Calculated properties

| Crystal | measured | Theory | Theoretical width of the largest electronic gap close to E_F [eV] | Theoretical HOMO-LUMO energy gap ΔE_HL [eV] |
|---|---|---|---|---|
| wurtz-stannite Cu₂MgS₄Si | band gap 3.2 eV (powder, UV/Vis/NIR diffuse reflectance) | HSEsol | 3.083 | 3.083 |